compound	symmetry	system	theory	cell volume per atom [Å³/atom]	experimental value
VPt2S2Se4	P-3m1	spins ferromagnetic	r2SCAN+D3(BJ)	19.9	-
Ti5MnRh4	P4/mmm	-	r²SCAN	14.4	-
FeLiNa₂H₆	P3̄m1, No. 164	-	LDA	10.2	-
Hf₄CO₂N	P4/mmm, No. 123	-	MACE-MPA-0 (machine-learned potential)	11.9	-
ThSi2-type YSi₂	I4₁/amd, No. 141	-	r²SCAN	19.2	YSi2 (P6/mmm): volume = 17.53 Å³/atom (diffraction)
In₃CoAu₃Pd₂	P6̄2m, No. 189	at 5 GPa	GGA-PBEsol	16.4	-
gamma′-Ni3Al	Pm-3m	-	GGA-PBEsol	10.9	-
L12 Co₃V	-	-	GGA-PBEsol	10.5	Co3V (P6/mmm): volume = 11.21 Å³/atom (diffraction)
Co₂Ir₃W	C2/m, No. 12	-2.25% uniaxial strain along [001]	GGA-PBEsol	13.1	-
AlIn₂P₂As	P3m1, No. 156	-	r²SCAN	24.7	-
Zr4N5	C2/m	-	GGA-PBEsol	12.9	-
CuCsBr₃	I4/mmm, No. 139	+2.4% uniaxial strain along [001]	HSE	33.7	unstrained CuCsBr3 (C2221): volume = 30.98 Å³/atom (diffraction)